Simulation summary

At the HSE06+D3 level, C14H12Br4 (P-1) shows a volume of 12.7 Å³ per atom. In experiments on it, the volume is 12.28 Å³/atom (100 K, diffraction). At the EAM (force field) level, AlCo2Ta (Fm-3m) ((001)-plane biaxial strain: +0.5%) shows an energy relative to the unstrained cell of -0.008 meV/atom and a mean in-plane stress, positive in tension of 0.009 GPa. At the PBEsol level, Co2FeB (Pnma) shows a formation energy of -0.25 eV per atom. At the PBEsol level, Mo4W2Ta3 (P-3m1) shows a volume of 16.1 Å³ per atom. According to AM05, In3As2Sb (P-3m1) (+2.4% uniaxial strain along [0001], other dimensions held) has a density of states within about 0.2 eV of the Fermi level of 0.488 states/eV per atom. At the MACE-MPA-0 (machine-learned potential) level, Zr4Si4Te2SeS (Ama2) (remark: doubtful: it relaxed to a cell whose proportions differ from the given one's by over 8%) shows a formation energy of -0.96 eV per atom. At the DD-r²SCANH level, thortveitite (scandium disilicate) shows a calculated band gap of 7.96 eV. According to MS-PBEl, Ga5InAg (P4/mmm) has a density of states within about 0.2 eV of the Fermi level of 0.379 states/eV per atom. According to r²SCAN, SnGeSc4Se8 (R3m) has a calculated smallest direct gap of 1.148 eV. According to PBEsol, NiFe3Ir3 (Cmcm) has a density of states within about 0.4 eV of the Fermi level of 1.141 states/eV per atom and a largest spin moment on one atom of 2.276 μB. According to r²SCAN, Cu2Ag3F7 (I4/mmm) (under an applied pressure of 16 GPa) has a lattice constant a of 3.771 Å, a lattice constant c of 19.14 Å, a density of 7.121 g/cm³, a mean distance to the nearest neighbour of 2.009 Å and a mean distance from the Cu site to its 6 nearest neighbours of 1.905 Å. According to r²SCAN, ordered AuCd0.5Zn0.5 (P4/mmm) has a volume of 17.2 Å³ per atom.